We ran r²SCAN on RbKS6 (C2/m) and found that its E_f is -0.49 eV/atom.
When Li₂Ni₄AsP₃ (#38) is calculated with LDA, the density of states N(E) averaged over approximately EF ± 0.4 eV is 0.516 states/eV per atom.
When MnNiO2 (Cmmm) (at 8 GPa) is calculated with PBEsol, the density of states N(E) averaged over approximately EF ± 0.2 eV is 0.682 states/eV per atom, the spin polarization around the Fermi energy is 11.77 % and the maximum site-projected spin moment is 3.728 Bohr magnetons.
We ran vdW-DF on B19 VPt and found that its atomic volume is 14.8 Å³/atom. Measurements on VPt (P4/mmm) find a volume of 14.08 Å³/atom (diffraction).